[BLYP] PbRh in P6/mmm: unit-cell edge length a = 5.885 Å, c-axis length = 4.612 Å [experimental value: a = 5.678, c = 4.428 Å (diffraction)]
[revPBE] BaY2ZnO5 in Pnma: unit-cell edge length a = 12.492 Å, unit-cell parameter b = 5.785 Å, c-axis length = 7.200 Å [experimental value: a = 12.337, b = 5.709, c = 7.07 Å (powder X-ray Rietveld refinement, on the paper's own axes)]
[DFT (PBE)] tetragonal KO2 in I4/mmm: unit-cell edge length a = 3.964 Å, c-axis length = 6.764 Å [experimental value: a = 4.033, c = 6.699 Å (X-ray diffraction)]
[HSE06 hybrid DFT] Cl₄CuRb₂ in Cmce: unit-cell edge length a = 15.628 Å, unit-cell parameter b = 7.321 Å, c-axis length = 7.321 Å [experimental value: a = 15.534, b = 7.197, c = 7.187 Å (diffraction, on the paper's own axes)]